r2SCAN+U predicts that Sc₂MoO₆ (P321, #150) has an average volume per atom of 11.6 A^3/atom.

PBEsol gives BaLa₂Ru (Pmmn, #59) an average volume per atom of 35.8 A^3/atom.

HSE06 gives BaPbF₆ (R-3m, #166) an average volume per atom of 16.2 A^3/atom. Experiment gives it a volume of 15.08 Å³/atom (diffraction).

r²SCAN predicts that ScTi₂Al₅ (I4/mmm, #139) has an average volume per atom of 16.6 A^3/atom.

r²SCAN gives CuNi₂O₄ (I4₁/amd, #141) an average volume per atom of 9.5 A^3/atom.

r2SCAN+rVV10 gives Dy3SnSe2 (P-3m1) an average volume per atom of 25.5 A^3/atom.

r2SCAN+rVV10 predicts that LiScZn₁₇ (R3m, #160) has an average volume per atom of 14.8 A^3/atom.

r2SCAN+rVV10 predicts that PbCd2Cl6 (P-31m) has an average volume per atom of 26.9 A^3/atom.

r2SCAN+U predicts that CaCrO3 (Pnma) has an average volume per atom of 10.5 A^3/atom.

HSE06 predicts that InGa₃N₄ (Cm, #8) has an average volume per atom of 12.3 A^3/atom.

r2SCAN+rVV10 predicts that NaCl-type InSe has an average volume per atom of 24.8 A^3/atom.

PBEsol gives Nb₄AlC₂ (P6₃/mmc, #194) an average volume per atom of 14.1 A^3/atom.

r²SCAN gives Ti₇Nb(CO₃)₁₆ (P-1, #2) an average volume per atom of 11.9 A^3/atom.

PBEsol gives Ca4Zn3Si (Pmm2) an average volume per atom of 24.9 A^3/atom.

r²SCAN predicts that AgBi3Ta12O36 (P1) has an average volume per atom of 13.0 A^3/atom.

r²SCAN predicts that Sr₂Ga₂O₅ (Pbca, #61) has an average volume per atom of 14.1 A^3/atom.

r²SCAN gives Co₅Ga (C2/m, #12) an average volume per atom of 11.3 A^3/atom.

r2SCAN+rVV10 gives Cu₂CdSnTeSe₃ (Cm, #8) an average volume per atom of 25.5 A^3/atom.

r²SCAN gives Ba(C₂H₂O₄)(C₂O₄)·2H₂O (C2/c, #15) an average volume per atom of 10.3 A^3/atom.

r²SCAN predicts that spinel MgAl₅O₇N (R3m, #160) has an average volume per atom of 9.3 A^3/atom.

HSE06 predicts that AgCu2SbS4 (I-42m) has an average volume per atom of 21.2 A^3/atom.

r2SCAN+rVV10 predicts that monoclinic Ga₂O₃ has an average volume per atom of 10.4 A^3/atom. In experiments on Ga2O3 (C2/m), the volume is 10.44 Å³/atom (273 K, diffraction).

r²SCAN gives Y₄AlSe₂ (I4/mmm, #139) an average volume per atom of 26.1 A^3/atom.

r2SCAN+rVV10 predicts that Pb₂₇TiSn₈Te₃₆ (Pmm2, #25) has an average volume per atom of 33.5 A^3/atom.